β-RbCrCl3 (C2/m), (110) surface, 12.0 Å film
functional: r2SCAN+rVV10
remark: not the ground state
ionization potential: 3.91 eV

rhombohedral AlP3(0001) (R-3m), slab thickness = 9.1 Å
functional: DFT-LDA
ionization potential: 5.69 eV

orthorhombic dicopper tin trisulfide (Cu2SnS3) (Cmc2_1), (1 0 0) facet, slab thickness = 17.0 Å
functional: DFT (PBEsol)
ionization potential: 4.84 eV
measured: Cu2SnS3 (Cc): ionisation energy 5.18 eV (powder, photoemission yield spectroscopy)

monoclinic HgCd2SeTe2(0 1 0) (Cm), slab thickness = 6.8 Å
functional: DFT-LDA
ionization potential: 5.40 eV

Sr2Sb2Te, (101) film, about 12 Å thick (on the ordered crystal's own axes), with Bi for the outermost Sb
functional: DFT (r2SCAN)
ionization potential: 2.64 eV

RbAlS2 (Ama2), (110) surface, 10.5 Å film
functional: N12
ionization potential: 5.17 eV

antifluorite lithium sulphide(1 1 0), slab thickness = 16.0 Å
functional: DFT (PBEsol)
ionization potential: 5.39 eV

CaAl2Se4, (100) film, about 7 Å thick (on the ordered crystal's own axes), with S for the outermost Se
functional: DFT-LDA
ionization potential: 6.42 eV

MgZn2F6 (P-31m), (10-10) surface, 8.8 Å film
functional: DFT (PBEsol)
ionization potential: 7.85 eV

rhombohedral magnesium zirconium trioxide (MgZrO3) (R-3), (11-20) facet, slab thickness = 8.0 Å
functional: DFT (PBEsol)
ionization potential: 6.36 eV

tetragonal ordered Cd0.8Hg0.2Te(1 0 0) (I-4m2), slab thickness = 9.2 Å
functional: DFT (r2SCAN)
ionization potential: 5.45 eV

monoclinic silicon monotelluride (SiTe) (C2), freestanding sheet, 1-layer slab
functional: MS1
ionization potential: 4.31 eV